Simulation summary

Q: What does rev-vdW-DF2 give for Au3Si (Pm-3m)?
A: The elastic stiffness constant C44 is 3.98 GPa, the isotropic Poisson ratio (VRH) is 0.480, the polycrystalline longitudinal sound velocity is 3.034 km s⁻¹, the vt (polycrystal) is 0.593 km s⁻¹ and the elastic Debye temperature θD is 78.18 K.

Q: What does HSE06 give for B2 PdAl (Pm-3m)?
A: The elastic stiffness constant C44 is 85.15 GPa, the isotropic Poisson ratio (VRH) is 0.342, the polycrystalline longitudinal sound velocity is 5.606 km s⁻¹, the vt (polycrystal) is 2.750 km s⁻¹ and the elastic Debye temperature θD is 379.5 K.

Q: What does MACE-MPA-0 (machine-learned potential) give for Cs2PtCl4IBr (I4mm)?
A: The elastic stiffness constant C44 is 4.72 GPa, the isotropic Poisson ratio (VRH) is 0.236, the polycrystalline longitudinal sound velocity is 1.913 km s⁻¹, the vt (polycrystal) is 1.124 km s⁻¹ and the elastic Debye temperature θD is 111.2 K.

Q: What does EAM (force field) give for WPt₃ (R-3m, rhombohedral)?
A: The elastic stiffness constant C44 is 34.62 GPa, the isotropic Poisson ratio (VRH) is 0.408, the polycrystalline longitudinal sound velocity is 3.657 km s⁻¹, the vt (polycrystal) is 1.442 km s⁻¹ and the elastic Debye temperature θD is 195.2 K.

Q: What does MACE-MPA-0 (machine-learned potential) give for La₄In₂O (I4/mmm, tetragonal)?
A: The elastic stiffness constant C44 is 13.47 GPa, the isotropic Poisson ratio (VRH) is 0.322, the polycrystalline longitudinal sound velocity is 3.510 km s⁻¹, the vt (polycrystal) is 1.800 km s⁻¹ and the elastic Debye temperature θD is 194.2 K.

Task: estimate the PET-OMat-S (machine-learned potential) result for ScTiPd₆ (P4/mmm, tetragonal).
Answer: elastic stiffness constant C44 95.99 GPa, isotropic Poisson ratio (VRH) 0.300, polycrystalline longitudinal sound velocity 5.096 km s⁻¹, vt (polycrystal) 2.721 km s⁻¹ and elastic Debye temperature θD 362.4 K

Task: estimate the r²SCAN result for YCr4Cu3O12 (Im-3) (remark: doubtful).
Answer: elastic stiffness constant C44 117.0 GPa, largest local magnetic moment (spin contribution) 1.978 μ_B, isotropic Poisson ratio (VRH) 0.290, polycrystalline longitudinal sound velocity 8.162 km s⁻¹, vt (polycrystal) 4.441 km s⁻¹ and elastic Debye temperature θD 696.3 K

Q: What does Stillinger-Weber (force field) give for Cd₃Zn₂SSe₄ (R3m, rhombohedral)?
A: The elastic stiffness constant C44 is 26.53 GPa, the isotropic Poisson ratio (VRH) is 0.276, the polycrystalline longitudinal sound velocity is 4.361 km s⁻¹, the vt (polycrystal) is 2.427 km s⁻¹ and the elastic Debye temperature θD is 275.1 K.

Q: What does HSE06 give for Pb2AlNbO6 (Fm-3m)?
A: The elastic stiffness constant C44 is 118.2 GPa, the isotropic Poisson ratio (VRH) is 0.278, the polycrystalline longitudinal sound velocity is 6.060 km s⁻¹, the vt (polycrystal) is 3.361 km s⁻¹ and the elastic Debye temperature θD is 487.1 K.

Task: estimate the PET-OMat-S (machine-learned potential) result for Hf₂TiGe₂ (P4/mbm, tetragonal).
Answer: elastic stiffness constant C44 105.3 GPa, isotropic Poisson ratio (VRH) 0.260, polycrystalline longitudinal sound velocity 4.811 km s⁻¹, vt (polycrystal) 2.739 km s⁻¹ and elastic Debye temperature θD 345.3 K

Task: estimate the r²SCAN result for Re4Fe7RhSi4 (P-43m).
Answer: elastic stiffness constant C44 119.8 GPa, largest local magnetic moment (spin contribution) 1.697 μ_B and isotropic Poisson ratio (VRH) 0.391

Task: estimate the PET-OMat-S (machine-learned potential) result for NaGdSe₂ (R-3m, rhombohedral).
Answer: elastic stiffness constant C44 17.72 GPa, isotropic Poisson ratio (VRH) 0.257, polycrystalline longitudinal sound velocity 3.568 km s⁻¹, vt (polycrystal) 2.041 km s⁻¹ and elastic Debye temperature θD 226.2 K

Q: What does PET-OMAD-S (machine-learned potential) give for RbBeP (P63/mmc)?
A: The elastic stiffness constant C44 is 22.28 GPa, the isotropic Poisson ratio (VRH) is 0.174, the polycrystalline longitudinal sound velocity is 5.279 km s⁻¹, the vt (polycrystal) is 3.317 km s⁻¹ and the elastic Debye temperature θD is 389.7 K.

Task: estimate the MACE-MPA-0 (machine-learned potential) result for MnPd₂Pt₉ (P4/mmm, tetragonal) (constrained to the MnCo₂Pt₉ lattice).
Answer: elastic stiffness constant C44 110.5 GPa, isotropic Poisson ratio (VRH) 0.364, polycrystalline longitudinal sound velocity 4.552 km s⁻¹, vt (polycrystal) 2.106 km s⁻¹ and elastic Debye temperature θD 287.2 K

Q: What does PBEsol give for CrBiO₃ (Pm-3m, cubic) (remark: not the ground state)?
A: The elastic stiffness constant C44 is 66.66 GPa, the largest local magnetic moment (spin contribution) is 2.286 μ_B, the isotropic Poisson ratio (VRH) is 0.315, the polycrystalline longitudinal sound velocity is 5.924 km s⁻¹, the vt (polycrystal) is 3.079 km s⁻¹ and the elastic Debye temperature θD is 457.2 K.
Experimentally, CrBiO3 (C2/c) has an ordered moment of 2.55 μB (for Cr, by neutron diffraction).

Q: What does SevenNet-l3i5 (machine-learned potential) give for CoCu₅Al₄ (P3m1, trigonal)?
A: The elastic stiffness constant C44 is 39.10 GPa, the isotropic Poisson ratio (VRH) is 0.362, the polycrystalline longitudinal sound velocity is 5.572 km s⁻¹, the vt (polycrystal) is 2.592 km s⁻¹ and the elastic Debye temperature θD is 366.5 K.